First-principles data

Sn₂TeO₅ in #114 by DFT (PBEsol) → Debye temperature ΘD from the average sound velocity 218.1 K
SrCa₂Sn₄ in #71 by DFT (PBEsol) → Debye temperature ΘD from the average sound velocity 195.7 K
BaAuGa₂ in #63 by DFT (PBEsol) → Debye temperature ΘD from the average sound velocity 191.2 K
Ni₃Au₂Ga₂ in #12, lattice parameters set to Pd₃Au₂Ga₂ values by r2SCAN meta-GGA → Debye temperature ΘD from the average sound velocity 130.9 K
MnRu2Zn in R-3m by MACE-MPA-0 (machine-learned potential) → Debye temperature ΘD from the average sound velocity 416.7 K
PtPd₂Tl in #123 by optB88-vdW → Debye temperature ΘD from the average sound velocity 196.0 K
ordered Y₂Se₀.₅Te₂.₅ in #12, lattice parameters set to Y₄STe₅ values by DFT (PBEsol) → Debye temperature ΘD from the average sound velocity 200.7 K
Nb₂MoSiGe₅ in #5 by DFT (PBEsol) → Debye temperature ΘD from the average sound velocity 519.9 K
CsKZnPb in #40, lattice parameters set to CsKCdPb values by DFT (PBEsol) → Debye temperature ΘD from the average sound velocity 91.58 K
Ba₈Cu₃Au₃Zn₂ in #1 by PET-OMat-S (machine-learned potential) → Debye temperature ΘD from the average sound velocity 130.6 K
Pd₃Pt₃Ge₈ in #6, ordered Pm structure with 75% unlike-atom pairs by PET-OMat-S (machine-learned potential) → Debye temperature ΘD from the average sound velocity 217.0 K
La₄ScSbSe₂ in #10, lattice parameters set to La₄BiSbSe₂ values by r2SCAN meta-GGA → Debye temperature ΘD from the average sound velocity 140.5 K
HfRh in #123, lattice parameters set to TiRh values by DFT (PBEsol) → Debye temperature ΘD from the average sound velocity 285.4 K; vs lab value: unstrained HfRh (phase not stated): Debye temperature 270 K (calorimetric, annealed 3 h at 1600 C)
Mg3CdZnSeTe4 in Cm by DFT (PBEsol) → Debye temperature ΘD from the average sound velocity 188.5 K
GeHfO₄ in #38 by DFT (PBEsol) → Debye temperature ΘD from the average sound velocity 215.0 K
vanadium disilicide (VSi₂) in #139, lattice parameters set to VGe₂ values by HSE06 hybrid DFT → Debye temperature ΘD from the average sound velocity 659.0 K; vs lab value: unstrained VSi2 (P6222): Debye temperature 560 K (calorimetric)
InGa₅P₃As₃ in #25 by SevenNet-0 (machine-learned potential) → Debye temperature ΘD from the average sound velocity 287.7 K
Ba2UCrO6 in Fm-3m by r2SCAN meta-GGA → Debye temperature ΘD from the average sound velocity 441.7 K
Zr3Pt4P4 in I-42m by DFT (PBEsol) → Debye temperature ΘD from the average sound velocity 258.0 K
D022 titanium trialuminide by r2SCAN meta-GGA → Debye temperature ΘD from the average sound velocity 696.5 K; vs lab value: Debye temperature 681 K (single crystal, 295 K, from elastic constants, ultrasonic velocities)
MgLi₂SiS₄ in #121 by r2SCAN meta-GGA → Debye temperature ΘD from the average sound velocity 398.0 K
Li7In in P-1 by HISS → Debye temperature ΘD from the average sound velocity 281.6 K
In3AlNP3 in Amm2 by r2SCAN meta-GGA → Debye temperature ΘD from the average sound velocity 328.9 K
Ta₂TiSiC₄ in #156, ordered P3m1 structure with 30% unlike-atom pairs by MACE-MPA-0 (machine-learned potential) → Debye temperature ΘD from the average sound velocity 399.0 K